r2SCAN, from the optical spectrum predicts that Sc5Se4S2 [C2/m] has a plasma energy of the free electrons of 3.76 eV.
r2SCAN+rVV10, from the optical spectrum predicts that ThMn2LaTe8 [P4mm] (wavelength: 633, thickness: 10) has a plasma energy of the free electrons of 4.52 eV.
r2SCAN, from the optical spectrum predicts that Sc4Ca3O8 [R-3m] has a plasma energy of the free electrons of 3.60 eV.
r2SCAN, from the optical spectrum predicts that Ag2LaCaO4 [P4/mmm] has a plasma energy of the free electrons of 3.79 eV.
r2SCAN, from the optical spectrum predicts that AlTlLi2 [F-43m] has a plasma energy of the free electrons of 2.97 eV.
r2SCAN+rVV10, from the optical spectrum gives Ag3Rb11O5 [R-3m] a plasma energy of the free electrons of 2.53 eV.
r2SCAN, from the optical spectrum predicts that Sc6N5 [C2/m] has a plasma energy of the free electrons of 3.03 eV.
r2SCAN, from the optical spectrum predicts that VTiSi4 [F222] has a plasma energy of the free electrons of 3.92 eV.
r2SCAN, from the optical spectrum gives La4Al3I6 [P-31m] (wavelength: 555, thickness: 200) a plasma energy of the free electrons of 1.58 eV.
r2SCAN, from the optical spectrum predicts that Li3BC2 [C2/m] has a plasma energy of the free electrons of 4.32 eV.
r2SCAN, from the optical spectrum gives SnWO4 [P21/c] a plasma energy of the free electrons of 1.30 eV.
r2SCAN, from the optical spectrum predicts that GaS2 [R3m] (wavelength: 633, thickness: 10) has a plasma energy of the free electrons of 2.59 eV.
r2SCAN, from the optical spectrum gives FeTi4Sb2 [I4/mcm] a plasma energy of the free electrons of 1.31 eV.
r2SCAN, from the optical spectrum gives Ga2Cu3Sc [P-3m1] a plasma energy of the free electrons of 5.85 eV.
r2SCAN, from the optical spectrum gives IrTe2 [P-1] a plasma energy of the free electrons of 3.21 eV. When IrTe2 (P-3m1) is measured, the plasma energy is 4.84 eV (single crystal, in the basal plane, 300 K, reflectance).
r2SCAN, from the optical spectrum gives MgCu5Cd4 [P4/m] a plasma energy of the free electrons of 8.11 eV.
r2SCAN, from the optical spectrum predicts that Ti6SiC4 [Cmcm] has a plasma energy of the free electrons of 2.98 eV.
r2SCAN, from the optical spectrum gives Y2BaTe3 [P-3m1] a plasma energy of the free electrons of 3.64 eV.
r2SCAN, from the optical spectrum gives Ca3InO2 [P63/mmc] a plasma energy of the free electrons of 3.77 eV.
r2SCAN, from the optical spectrum gives KTe2 [Immm] a plasma energy of the free electrons of 6.87 eV.
r2SCAN, from the optical spectrum gives Cu16Li6Si7 [Fm-3m] a plasma energy of the free electrons of 3.98 eV.
r2SCAN+rVV10, from the optical spectrum predicts that Nb3TiAg8Sr3O13 [C2] (wavelength: 633, thickness: 10) has a plasma energy of the free electrons of 3.15 eV.
r2SCAN, from the optical spectrum gives GaCoGe [F-43m] a plasma energy of the free electrons of 6.74 eV.
PBEsol, from the optical spectrum gives RhSm2Ca5 [C2/m] (wavelength: 633, thickness: 10) a plasma energy of the free electrons of 2.17 eV.
r2SCAN+rVV10, from the optical spectrum gives Cu4MgLi7Ge3Si [R3m] a plasma energy of the free electrons of 5.94 eV.
r2SCAN, from the optical spectrum predicts that perovskite IrCaO3 has a plasma energy of the free electrons of 1.94 eV.
r2SCAN, from the optical spectrum gives PtLa [Cmcm] a plasma energy of the free electrons of 5.31 eV.
r2SCAN, from the optical spectrum predicts that Zn2Mg3Sr [P6/mmm] has a plasma energy of the free electrons of 5.57 eV.
r2SCAN, from the optical spectrum gives rock-salt YTe a plasma energy of the free electrons of 5.82 eV.
r2SCAN, from the optical spectrum predicts that VMn [Pm-3m] has a plasma energy of the free electrons of 4.74 eV.
r2SCAN, from the optical spectrum gives SrLiO [P4/nmm] a plasma energy of the free electrons of 3.11 eV.
r2SCAN, from the optical spectrum gives V2GaO4 [I41/amd] a plasma energy of the free electrons of 1.73 eV.